Simulation summary

- Mg48Si34O85(OH)62 (Pm): r2SCAN0 unit-cell parameter a 7.248 Å, lattice parameter b 9.187 Å, c-axis length 43.170 Å, unit-cell angle β 91.34 degrees
- spinel Mn ferrite (No. 227): rVV10 unit-cell parameter a 8.467 Å [experiment: a = 8.515 Å (spinel, coexisting with wustite, quenched from 1000 C)]
- rock-salt sodium fluoride: r2SCAN+D4 enthalpy of formation -3.0 eV atom⁻¹ [experiment: formation enthalpy = -136.3 kcal/mol (NaCl structure, 298 K)]
- D03 triiron aluminide: revPBE net magnetization 1.5 Bohr magnetons per atom [experiment: saturation moment per atom = 1.3 μB]
- tetragonal Li2EuGeS4 (No. 121), structure from r2SCAN relaxation: CAM-B3LYP theoretical Eg^dir 5.31 eV
- Bi2MnTe4 (R-3m): vdW-DF3-opt2 orientation-averaged shear modulus G 19.7 GPa, Young's modulus (isotropic average) 49.7 GPa, aggregate Poisson's ratio 0.263, c11 67.3 GPa, c12 22.8 GPa, c13 24.4 GPa
- orthorhombic BaV2O5(SeO3) (No. 62): r2SCAN+rVV10 V/N 14 Å³ per atom [experiment: volume = 14.02 Å³/atom (296 K, diffraction)]
- α-tellurium(IV) oxide: r2SCAN+D3 (remark: of the electrons alone, at long wavelengths) real part of the refractive index 2.26, birefringence Δn 0.147 [experiment: refractive index = 2.35, size of the birefringence = 0.16 (paratellurite, single crystal, at 589 nm)]
- tetragonal Rh2TiSn (No. 139): DFT (LDA) V/N 15 Å³ per atom
- full-Heusler Ni2TiSn: revPBE+D3 V/N 14 Å³ per atom [experiment: volume = 14.11 Å³/atom (diffraction)]
- cubic Pd2HfGa (No. 225): OFR2 unit-cell parameter a 6.343 Å
- LaCoGe3 (I4mm): RPBE spin moment at the Co site 0.00 Bohr magnetons
- D023 zirconium trialuminide (No. 139): B3LYP unit-cell parameter a 4.028 Å, c-axis length 17.422 Å [experiment: a = 4.01, c = 17.3 Å (D0_23)]
- orthorhombic BaY2CuO5 (Y-211) (No. 62), structure relaxed with r2SCAN+D4: hybrid DFT (HSE06) (remark: on the structure from r²SCAN+D4, of the electrons alone, at long wavelengths) real part of the refractive index 2.05, birefringence Δn 0.0538
- ZnAl2O4 spinel (Fd-3m), on the r2SCAN structure: CAM-B3LYP theoretical Eg^dir 9.34 eV
- rhombohedral Cr2(SO4)3 (chromium(III) sulphate) (No. 148): hybrid DFT (HSE06) theoretical Eg^dir 4.85 eV
- alpha-tricadmium diphosphide (No. 137): BEEF-vdW unit-cell parameter a 8.922 Å, c-axis length 12.542 Å [experiment: a = 8.746, c = 12.28 Å (tetragonal)]
- A15 vanadium-gallium: revPBE spin moment at the V site 0.24 Bohr magnetons
- cubic UN (uranium mononitride) (No. 225): B3LYP enthalpy of formation -1.7 eV atom⁻¹ [experiment: formation enthalpy = -70 kcal/mol (298 K)]
- monoclinic ICl (iodine chloride) (No. 14): rev-vdW-DF2 enthalpy of formation -0.2 eV atom⁻¹ [experiment: formation enthalpy = -8.44 kcal/mol (α, 298 K)]
- wurtz-kesterite Li2ZnSnSe4, structure from r2SCAN relaxation: G0W0 and the Wannier-Mott model, for the lowest exciton, which may be dark or indirect (remark: with the binding by the Wannier–Mott model) theoretical Eg (optical) 3.01 eV [experiment: band gap = 2.0 eV (powder, diffuse reflectance)]
- orthorhombic Ag2WO4 (silver tungsten oxide) (No. 34): r2SCAN0 theoretical Eg^dir 4.43 eV [experiment: optical gap = 3.22 eV (at an unstated temperature, on a commercial sample)]
- Cs2AgInCl6 double perovskite (Fm-3m): B3LYP theoretical E_gap 2.8 eV
- cubic perovskite barium iridium trioxide: vdW-DF-cx V/N 13 Å³ per atom [experiment: volume = 13.79 Å³/atom (diffraction)]